When MnPd5Si in P4/mmm is calculated with r²SCAN, the compression modulus is 166 GPa. When InRhIrO6 in P-31c is calculated with r²SCAN, the compression modulus is 178 GPa. When BaCrS3 in Pnma is calculated with r²SCAN, the compression modulus is 49 GPa. We ran r²SCAN on AgMn3Sn2S8 in R3m and found that its compression modulus is 69 GPa. We ran r²SCAN on La3Y2TaN6 in C2/m and found that its compression modulus is 168 GPa. When BaInMoF6 in P-3 is calculated with r2SCAN+U, the compression modulus is 30 GPa. When YbMgGe in Pnma is calculated with r²SCAN, the compression modulus is 56 GPa. We ran r²SCAN on La3NiInS7 in P63 and found that its compression modulus is 56 GPa. We ran r2SCAN+rVV10 on Pr2Br5 in P21/m and found that its compression modulus is 29 GPa. We ran r²SCAN on SrIrTeO6 in P-31c and found that its compression modulus is 105 GPa. We ran r2SCAN+rVV10 on C12H15ClN2OS in P-1 and found that its compression modulus is 12 GPa. We ran r2SCAN+rVV10 on BaP2 in P21/c and found that its compression modulus is 42 GPa. We ran r²SCAN on Ba2Ag3ZnSn4 in P-4m2 and found that its compression modulus is 54 GPa. We ran r²SCAN on anti-NiAs-type niobium nitride and found that its compression modulus is 334 GPa. In experiments on NbN (hexagonal epsilon-NbN, P63/mmc), the bulk modulus is 373.3 GPa (ceramic, 300 K, ultrasonic interferometry). We ran r²SCAN on W2C in Pbcn and found that its compression modulus is 353 GPa. We ran r2SCAN+rVV10 on Co3PdTe8 in C2/m and found that its compression modulus is 52 GPa. When C9H14AgN3O5 in P-1 is calculated with r2SCAN+rVV10, the compression modulus is 18 GPa. When Zr3GaC in Cmcm is calculated with r²SCAN, the compression modulus is 140 GPa. When V4WMn5 in P4/mmm is calculated with r²SCAN, the compression modulus is 105 GPa. We ran r2SCAN+rVV10 on Ba2GeSe2S2 in P21/m and found that its compression modulus is 31 GPa. We ran r²SCAN on V2SnC MAX phase in P63/mmc and found that its compression modulus is 138 GPa. We ran r²SCAN on ZnBeS2 in Pna21 and found that its compression modulus is 87 GPa. We ran r2SCAN+U on ZnMnTi2O6 in R3 and found that its compression modulus is 182 GPa. When CuP4S3I in Cmce is calculated with r2SCAN+rVV10, the compression modulus is 15 GPa. When TiCoNiGe in I-4m2 is calculated with r²SCAN, the compression modulus is 186 GPa. We ran r²SCAN on Ca2Fe2Ge2N in C2/m and found that its compression modulus is 79 GPa. When La3NiSn7 in Amm2 is calculated with r²SCAN, the compression modulus is 63 GPa. When Y3Cu2In in P4/mmm is calculated with r²SCAN, the compression modulus is 70 GPa. When La5Mg4Cu in P4/mmm is calculated with r²SCAN, the compression modulus is 37 GPa. When Mg7Cu in P-6m2 is calculated with r²SCAN, the compression modulus is 46 GPa. When CaLa5Se8 in I-4 is calculated with r2SCAN+rVV10, the compression modulus is 66 GPa. When NiAu2Ga2 in P21/m is calculated with r²SCAN, the compression modulus is 127 GPa.